DFT results

When TiNbCN [I-4m2] is calculated with GGA-PBEsol, the lowest optical phonon frequency at Γ (imaginary shown as negative) is 174.8 1/cm.

When rhombohedral InGa3P3As [R3m, #160] ((0001) in-plane biaxial strain of -0.5%) is calculated with CHGNet 0.3.0+D3(BJ) (machine-learned potential), the lowest optical phonon frequency at Γ (imaginary shown as negative) is 24.03 1/cm.

We ran r²SCAN on Si3C [Imm2] (-1.5% biaxial strain in the (001) plane) and found that its lowest optical phonon frequency at Γ (imaginary shown as negative) is 69.15 1/cm.

We ran GGA-PBEsol on rhombohedral LuRhF6 [R-3, #148] and found that its lowest optical phonon frequency at Γ (imaginary shown as negative) is 98.26 1/cm.

When Si2O3 [P21/c] is calculated with r²SCAN, the lowest optical phonon frequency at Γ (imaginary shown as negative) is -99.88 1/cm.

We ran r²SCAN on Be2ZnCdTe4 [Pc] and found that its lowest optical phonon frequency at Γ (imaginary shown as negative) is 42.98 1/cm.

When tetragonal SrZn2GaSi [I4mm, #107] (+0.8% axial strain in the [100] direction) is calculated with HSE, the lowest optical phonon frequency at Γ (imaginary shown as negative) is 85.64 1/cm.

When orthorhombic Ga4P3Sb [Amm2, #38] (in the In4P3Sb lattice) is calculated with GFN1-xTB (tight binding), the lowest optical phonon frequency at Γ (imaginary shown as negative) is 53.80 1/cm.

When tetragonal Pt3Pd [I4/mmm, #139] ((001) in-plane biaxial strain of +1.5%) is calculated with HSE, the lowest optical phonon frequency at Γ (imaginary shown as negative) is 60.37 1/cm.

We ran r²SCAN on trigonal AgAlS2 [P3m1, #156] ((0001) in-plane biaxial strain of -3%) and found that its lowest optical phonon frequency at Γ (imaginary shown as negative) is 33.66 1/cm, its ⟨ε∞⟩ is 7.026, its direction-averaged n(0) is 2.651 and its birefringence (ne − no) is 0.249. When unstrained AgAlS2 (chalcopyrite, I-42d) is measured, the refractive index is 2.3.

We ran PBEsol+D3(BJ) on gamma-InSe [R3m] and found that its lowest optical phonon frequency at Γ (imaginary shown as negative) is 37.48 1/cm.

We ran rigid-ion Morse (force field) on MgGeO3 ilmenite ((10-10) in-plane biaxial strain of -3%) and found that its lowest optical phonon frequency at Γ (imaginary shown as negative) is 210.2 1/cm.

When trigonal CsAg2ScP2O8 [P-3m1, #164] is calculated with HSE12, the lowest optical phonon frequency at Γ (imaginary shown as negative) is -167.3 1/cm.

We ran SevenNet-l3i5+D3(BJ) (machine-learned potential) on tetragonal SrNbNO2 [I4cm, #108] (+1% axial strain in the [110] direction) and found that its lowest optical phonon frequency at Γ (imaginary shown as negative) is 94.13 1/cm.

When orthorhombic AgAu [Pmma, #51] (in the PdAu lattice) is calculated with GGA-PBEsol, the lowest optical phonon frequency at Γ (imaginary shown as negative) is 63.92 1/cm.

When trigonal NaIrS2 [P-3m1, #164] is calculated with HISS, the lowest optical phonon frequency at Γ (imaginary shown as negative) is 120.6 1/cm.

We ran GGA-PBEsol on alpha-SnS [Pnma, #62] (-2% axial strain in the [001] direction) (remark: doubtful: it relaxed to a cell whose proportions differ from the given one's by over 8%) and found that its lowest optical phonon frequency at Γ (imaginary shown as negative) is 34.90 1/cm, its mean κ_lat (T = 300 K) is 1.947 W/(m·K) and its isotopically pure lattice thermal conductivity κ_pure at room temperature, averaged over x, y and z is 1.969 W/(m·K). Measurements on unstrained SnS (Pnma) find a thermal conductivity of 2.42 W/(m K) (single crystal, 300 K, light flash and DSC).

When hexagonal AgNb2B6 [P6/mmm, #191] is calculated with GGA-PBEsol, the lowest optical phonon frequency at Γ (imaginary shown as negative) is 58.88 1/cm.

We ran PET-OMAD-S (machine-learned potential) on monoclinic Zn3AsI3 [Pm, #6] and found that its lowest optical phonon frequency at Γ (imaginary shown as negative) is 29.60 1/cm.

When full-Heusler TaFe2Al [Fm-3m] (at 4 GPa) is calculated with GGA-PBEsol, the lowest optical phonon frequency at Γ (imaginary shown as negative) is 222.2 1/cm, the mean κ_lat (T = 300 K) is 33.65 W/(m·K) and the isotopically pure lattice thermal conductivity κ_pure at room temperature, averaged over x, y and z is 33.98 W/(m·K).

When orthorhombic HgPb3S2Se2 [Pmm2, #25] is calculated with GGA-PBEsol, the lowest optical phonon frequency at Γ (imaginary shown as negative) is 14.77 1/cm.

When wurtzite ZnO [P63mc] is calculated with GGA-PBEsol, the lowest optical phonon frequency at Γ (imaginary shown as negative) is 94.81 1/cm, the mean κ_lat (T = 300 K) is 47.20 W/(m·K), the lattice thermal conductivity perpendicular to the c axis at room temperature is 45.03 W/(m·K), the κL along the c axis at room temperature is 51.55 W/(m·K) and the isotopically pure lattice thermal conductivity κ_pure at room temperature, averaged over x, y and z is 52.54 W/(m·K). In the lab, it shows a thermal conductivity of 0.6 W/(cm K), a thermal conductivity of 60 W/(m K) (wurtzite, in the basal plane) and a thermal conductivity of 54 W/(m K) (single crystal, along c, 300 K).

When orthorhombic Ba2Mn2FeCoP4 [C222, #21] (at 3 gigapascals) is calculated with PET-OMAD-S (machine-learned potential), the lowest optical phonon frequency at Γ (imaginary shown as negative) is 97.58 1/cm.

We ran r2SCAN+D3(BJ) on triclinic Sn2S3Se [P-1, #2] ((100) in-plane biaxial strain of -0.8%) and found that its lowest optical phonon frequency at Γ (imaginary shown as negative) is 69.62 1/cm.

When tetragonal YC2 ((001) in-plane biaxial strain of -2%) is calculated with PET-OMat-S (machine-learned potential), the lowest optical phonon frequency at Γ (imaginary shown as negative) is 347.3 1/cm.

When monoclinic HgTl2PbBr4 [C2/m, #12] ((010) in-plane biaxial strain of -2.25%) is calculated with r²SCAN, the lowest optical phonon frequency at Γ (imaginary shown as negative) is 18.82 1/cm, the ⟨ε∞⟩ is 5.388 and the direction-averaged n(0) is 2.321.

We ran GGA-PBEsol on monoclinic Li2HgSnSeTe3 [Cm, #8] ([010] axis strained by +2.4%, remaining dimensions unchanged) and found that its lowest optical phonon frequency at Γ (imaginary shown as negative) is 32.73 1/cm.

When Li2MgCdBiSb [Pmm2] (+5.4% shear strain between [001] and [100]) is calculated with r²SCAN, the lowest optical phonon frequency at Γ (imaginary shown as negative) is 50.81 1/cm.

When In2Al2AsSb3 [Pmm2] is calculated with PET-OMAD-S (machine-learned potential), the lowest optical phonon frequency at Γ (imaginary shown as negative) is 40.15 1/cm.

We ran HSE on monoclinic AgAl5 [C2/m, #12] and found that its lowest optical phonon frequency at Γ (imaginary shown as negative) is 93.19 1/cm.

When orthorhombic MgVO3 [Cmcm, #63] (-3% axial strain in the [001] direction) is calculated with HISS, the lowest optical phonon frequency at Γ (imaginary shown as negative) is 106.2 1/cm.

We ran HSE on tetragonal Cr4Ru [I4/m, #87] and found that its lowest optical phonon frequency at Γ (imaginary shown as negative) is 175.8 1/cm.